GGA-PBE run on Cd4Zn2S5Te (P3m1, no. 156) finished: bulk modulus K = 53 GPa
r2SCAN meta-GGA run on BaSnHf2O6 (Pmm2, no. 25), -0.8% (001) biaxial strain finished: longest O–neighbour distance in the first coordination sphere = 2.210 Å, out-of-plane strain normal to (001) = 0.691 %
GGA-PBE run on Hf6Mn16Si7 (Fm-3m) finished: heat of formation = -0.46 eV/atom
GGA-PBEsol run on Ag2PbGeTe4 (Ama2, no. 40), -2.4% (001) biaxial strain finished: volume = 29.1 A^3/atom
GGA-PBE run on In5AlP6 (P-4m2, no. 115), uniaxially strained by -2.4% along [001] finished: a-axis length = 4.191 Å, lattice constant c = 17.23 Å, ρ_calc = 4.319 g cm⁻³, average nearest-neighbor distance = 2.528 Å, shortest center-to-vertex distance in the In coordination polyhedron = 2.563 Å, longest In–neighbour distance in the first coordination sphere = 2.571 Å
GGA-PBE run on half-Heusler HfNiSi finished: volume = 16.2 A^3/atom
GGA-PBEsol run on BaMnPAs (I4/mmm, no. 139), +0.8% (110) biaxial strain finished: volume = 22.4 A^3/atom
GGA-PBEsol run on Sc2GaAlO6 (P-6m2, no. 187), -2.4% (11-20) biaxial strain finished: a-axis length = 3.219 Å, lattice constant c = 11.34 Å, ρ_calc = 4.504 g cm⁻³, average nearest-neighbor distance = 1.911 Å, shortest center-to-vertex distance in the O coordination polyhedron = 1.822 Å, longest O–neighbour distance in the first coordination sphere = 2.129 Å
GGA-PBEsol run on BaCaGa4O8 (Imm2) finished: a-axis length = 8.194 Å, b-axis length = 9.158 Å, lattice constant c = 5.161 Å, ρ_calc = 5.011 g cm⁻³, average nearest-neighbor distance = 1.947 Å, shortest center-to-vertex distance in the Ga coordination polyhedron = 1.844 Å; vs experiment: a = 8.254, b = 9.208, c = 5.161 Å (293 K, diffraction, on the paper's own axes)
DFT-LDA run on CdCuF4 (P4/mmm, no. 123) (remark: not the ground state) finished: heat of formation = -1.82 eV/atom
CHGNet 0.3.0 (machine-learned potential) run on ordered chalcopyrite ZnSnP2 finished: bulk modulus K = 61 GPa; vs experiment: bulk modulus 69.4 GPa (chalcopyrite, 298 K)
GGA-PBEsol run on Sc2O3 (C2/m, no. 12), uniaxially strained by -3.6% along [001] finished: electron effective mass = 2.94 m0